Crystal; Space group; System; Theory; Remark; Result; observed
Mg2Hg3Zn3S8; P3m1; -; PBE; -; cell volume per atom 23.4 Å³ per atom; -
copper diselenite; C2/c; +1.5% biaxial strain parallel to (010); PBE0; not the ground state; largest local magnetic moment (spin contribution) 0.733 Bohr magnetons; CuSe2O5 (C2/c): ordered moment = 0.52 μB (for Cu, at 6 K, by neutron diffraction, on a single crystal)
PbWO4; I41/amd; -; HSE06@PBE; -; theoretical direct band gap 5.063 eV; PbWO4 (I41/a): optical gap = 4.3 eV (exciton peak from polarized reflectivity)
CsZn4As3; P4/mmm; -; SCAN; doubtful: it includes the strain energy of another functional's geometry; formation energy from the elements -0.35 eV/atom; -
MnTe; P63/mmc; -; PBE; doubtful; N(E) within ~0.2 eV of EF 0.313 states/eV per atom; -
Ga2Ge4O11; P-1; -; PBEsol+D3(BJ); -; theoretical direct band gap 1.959 eV; -
ordered Hf0.5Ti0.5O2; P-3m1; -; optB88-vdW; doubtful: it includes the strain energy of another functional's geometry; formation energy from the elements -3.35 eV/atom; HfTiO4 (orthorhombic alpha-PbO2 type, disordered, Pbcn): formation enthalpy = -2034 kJ/mol (powder, 298 K, oxide-melt solution calorimetry with tabulated oxide enthalpies)
In6GaSb7; R3m; +0.8% biaxial strain in the (0001) plane; PBE; -; "energy difference ΔE with respect to the unstrained lattice 1.096 meV atom⁻¹; average in-plane stress (tensile positive) 0.612 GPa"; -
LiPdGa2; Fm-3m; +0.8% biaxial strain parallel to (001); r²SCAN; -; cell volume per atom 14.3 Å³ per atom; unstrained LiPdGa2 (Fm-3m): volume = 13.87 Å³/atom (diffraction)
Cd4SSeTe2; P3m1; -1.5% biaxial strain parallel to (0001); Stillinger-Weber (force field); -; "energy difference ΔE with respect to the unstrained lattice 3.917 meV atom⁻¹; average in-plane stress (tensile positive) -1.404 GPa"; -
Ta3AlC4; Cmmm; -; BLYP; -; cell volume per atom 11.2 Å³ per atom; -
GaAl2P3; Cm; -; PBE; -; "smallest first-neighbour distance of gallium 2.383 angstrom; distance from Ga to its farthest first-shell neighbor 2.394 angstrom"; -
ordered Hf0.75Zr0.25Se2; -; 2D sheet, +6% uniaxial strain along the shortest lattice vector; r²SCAN; -; VBM depth below vacuum 5.95 eV; -
SnCdTe2; R3m; -; HSE06@PBE; doubtful: the step to a band edge, which was taken from another method's bands, may not hold here; theoretical direct band gap 0.398 eV; -
In3GaSe3S; -; 2D sheet, both in-plane lattice constants changed by +1.5%; PBEsol; -; "energy difference ΔE with respect to the unstrained lattice 3.414 meV atom⁻¹; mean normal membrane stress (tension positive) 1.078 N/m"; -
Sn3S2Se; P-3m1; -; PBEsol; -; cell volume per atom 24.5 Å³ per atom; -
SrS; Fm-3m; on the lattice of SrSe; PBE; -; static εr 16.6; unstrained SrS (Fm-3m): static permittivity = 9.4
SrCd2As2; P-3m1; -; HSE06@PBE; -; theoretical band gap 0.88 eV; -
Sr4AlTaO8; C2/m; -; HSE06; -; theoretical band gap 4.44 eV; -
CoNi3Cu2Sn2; Pm; -; PBEsol; -; "N(E) within ~0.2 eV of EF 0.708 states/eV per atom; spin polarization P close to the Fermi level -11.68 %"; -
WAl4; Cm; +1% uniaxial deformation along [001]; r²SCAN; doubtful; N(E) within ~0.4 eV of EF 0.259 states/eV per atom; -
MnSe2O6; P2_1/c; -1.5% uniaxial deformation along [001]; WC; -; net spin moment 0.33 μB/atom; -
Nb2Se2STe; -; 2D sheet, uniaxial ΔL/L0 = +2% along the in-plane direction orthogonal to a shortest lattice vector; PBEsol; doubtful; work function Φ 5.30 eV; -
ordered ZnSe0.875Te0.125; R3m; -; PBEsol; -; conduction-band effective mass 0.08 m_e; -